{"compound": "cubic thulium(II) telluride", "space_group": "Fm3̄m", "method": "r²SCAN", "volume [Å³ per atom]": 27.8, "observed": "volume 31.82 Å³/atom (diffraction)"}
{"compound": "tetragonal NaMnAs", "space_group": "P4/nmm", "method": "r2SCAN+rVV10", "calculated band gap [eV]": 0.93}
{"compound": "hexagonal ReP", "space_group": "P6̄m2", "method": "r2SCAN+rVV10", "net magnetic moment [μB per atom]": 0.00}
{"compound": "triclinic CaC₂As₂", "space_group": "P1̄", "method": "r2SCAN+rVV10", "density [g/cm³]": 3.99, "energy above competing phases [meV/atom]": 51, "cohesive energy [eV/atom]": 5.23, "states at Fermi level [per eV per atom]": 0.11}
{"compound": "monoclinic Ca₂MnTaO₆", "space_group": "P2₁/c", "method": "r²SCAN", "density [g/cm³]": 5.88, "cohesive energy [eV/atom]": 6.27, "observed": "CaMn0.5Ta0.5O3 (alloy, orthorhombic perovskite, Pnma): density 5.811 g/cm³ (X-ray density)"}
{"compound": "LiPt2Al", "space_group": "P21", "method": "r²SCAN", "shear modulus [GPa]": 50, "Young's modulus [GPa]": 135}
{"compound": "rhombohedral palladium monotelluride", "space_group": "R3m", "method": "r²SCAN", "net magnetic moment [μB per atom]": 0.00}
{"compound": "monoclinic GaSnO₂", "space_group": "C2/m", "method": "r2SCAN+rVV10", "formation energy [eV per atom]": -1.66}